{"formula": "Zn₅S₄Te", "sg": "I4̄m2", "case": "(100) facet, t_film = 7.9 Å", "xc": "DFT (PBEsol)", "calculated lowest direct bandgap [eV]": 1.327}
{"formula": "BaCdAsF", "sg": "P4/nmm", "case": "(100) facet, t_film = 6.6 Å", "xc": "DFT (PBEsol)", "surface energy γ [J/m^2]": 0.7}
{"formula": "rock-salt RbCl", "sg": "Fm3̄m", "case": "(001) facet, t_film = 6.5 Å", "xc": "DFT (PBE)", "IP [eV]": 6.0}
{"formula": "rutile VO2", "sg": "P42/mnm", "xc": "DFT (PBE)", "average volume per atom [Å^3/atom]": 10, "measured": "volume = 9.77 Å³/atom (diffraction)"}
{"formula": "4H-Ag", "sg": "P63/mmc", "xc": "DFT (PBEsol)", "average volume per atom [Å^3/atom]": 17, "measured": "volume = 18.04 Å³/atom (diffraction)"}
{"formula": "gallium aluminum nitride GaAlN₂", "sg": "P3m1", "case": "B at the Ga position, sublattice concentration 1/9", "xc": "DFT-LDA", "remark": "doubtful: it includes the strain energy of another functional's geometry", "substitution energy [eV]": 0.0}
{"formula": "PtSeTe", "sg": "P3m1", "case": "neutral vacancy on the Pt sublattice, pure-element reservoirs, 27-atom supercell", "xc": "MACE-MPA-0 (machine-learned potential)", "remark": "doubtful: it relaxed to a cell whose proportions differ from the given one's by over 8%", "ΔEf [eV]": 2.0}
{"formula": "2H-WS₂", "sg": "P6₃/mmc", "case": "sheet, 2-layer slab", "xc": "HSE06@PBE", "IP [eV]": 5.5, "measured": "WS2 (R3m): ionisation energy = 5.74 eV (film, 1 layer)"}
{"formula": "lead zirconium titanium oxide Pb₂ZrTiO₆", "sg": "Pmm2", "case": "In at the Pb position, sublattice concentration 1/8", "xc": "r2SCAN meta-GGA", "remark": "doubtful: it includes the strain energy of another functional's geometry", "substitution energy [eV]": 1.0}
{"formula": "zirconium sulfide ZrS₂", "sg": "P3̄m1", "case": "sheet, 5-layer slab", "xc": "PBE+D3(BJ)", "cleaving energy [J/m^2]": 0.4}
{"formula": "sodium copper selenide NaCuSe", "sg": "Cmme", "case": "at a (110) biaxial strain of +0.8%", "xc": "DFT (PBE)", "unit cell dimension a [Å]": 5.760, "unit-cell edge length b [Å]": 5.853, "lattice parameter c [Å]": 6.953}
{"formula": "aluminum indium gallium telluride AlIn₂GaTe₄", "sg": "I222", "xc": "DFT (PBEsol)", "mean bond length at the Al site for 4-fold coordination [Å]": 3.326}